orthorhombic MoO8V2 (#59)
functional: r2SCAN+rVV10
average volume per atom: 13 Å³ per atom
lab value: MoO8V2 (Cmm2): volume 13.18 Å³/atom (diffraction)

CuGaO2 with 25% CuAlO2, doped with 10^16.7 cm⁻³ Mg, grown at 1100 °C with anion share 0.6 and copper share 1 and 10^−2 bar of hydrogen, annealed at 775 °C
functional: VASP (PBEsol with hybrid band edges)
remark: hydrogen from H2 or its compound with the anion, whichever gives it the lower chemical potential
log10 of the compensating charge concentration in cm⁻³: 18.2

NbOsP (Pnma)
functional: r2SCAN meta-GGA
ΔEf: -0.7 eV atom⁻¹

monoclinic Cd3Cl16HgLi8 (#6), (001) slab
functional: r2SCAN+rVV10
surface energy σ: 0.3 J/m²

H/CH3-functionalized (111) diamond (H:CH3 = 2:1, ε = +3%)
functional: our DFT code (r2SCAN)
ionisation potential: 3.29 eV
electron affinity energy: -0.903 eV

monoclinic As4Au (#14)
functional: r2SCAN meta-GGA
ρ: 7.30 g/cm^3
decomposition energy (negative if stable): 46 meV per atom
crystal binding energy relative to isolated atoms: 2.96 eV atom⁻¹
density of states at the Fermi level: 0.27 per eV per atom

tetragonal B2Ir5Mg2Sb (#127)
functional: GGA-PBEsol
ρ: 14.03 g/cm^3
density of states at the Fermi level: 0.26 per eV per atom

tetragonal AcPtSi (#109)
functional: r2SCAN meta-GGA
net magnetic moment μ: 0.0 μB/atom

orthorhombic Cl2OTi (#44)
functional: r2SCAN+rVV10
ρ: 2.90 g/cm^3
decomposition energy (negative if stable): 84 meV per atom
crystal binding energy relative to isolated atoms: 4.96 eV atom⁻¹
lab value: Cl2OTi (phase not stated): density 2.45 g/cm³ (298 K)

La3Al (Pm-3m)
functional: GGA-PBE
ρ: 5.96 g/cm^3
decomposition energy (negative if stable): 23 meV per atom
crystal binding energy relative to isolated atoms: 4.22 eV atom⁻¹
density of states at the Fermi level: 1.49 per eV per atom
lab value: density 5.576 g/cm³ (cubic, X-ray density)

tetragonal Cs2F4Hg (#139)
functional: r2SCAN meta-GGA
electron effective mass for density of states calculations: 0.64 m_0
m*e along the lightest axis: 0.60 m_0
electron effective mass in the heaviest direction: 0.79 m_0
energy of the next band above the CBM at the same k-point, relative to the CBM: 4.09 eV
hole density-of-states effective mass: 2.63 m_0
minimum eigenvalue of the hole effective-mass tensor: 0.75 m_0

tetragonal CdP2Si (#122)
functional: r2SCAN+rVV10
ΔEf: -0.3 eV atom⁻¹
lab value: formation enthalpy -108.8 kJ/mol

hexagonal AuSnTh (#186)
functional: r2SCAN+rVV10
ρ: 12.22 g/cm^3
decomposition energy (negative if stable): 8 meV per atom
crystal binding energy relative to isolated atoms: 5.26 eV atom⁻¹
density of states at the Fermi level: 0.46 per eV per atom

rhombohedral BSe (#166)
functional: r2SCAN+D4
ΔEf: -0.2 eV atom⁻¹

cubic AsPdSe (#198), (100) slab
functional: r2SCAN meta-GGA
surface energy σ: 0.5 J/m²

trigonal HfO2Zr (#150)
functional: r2SCAN meta-GGA
ΔEf: -2.8 eV atom⁻¹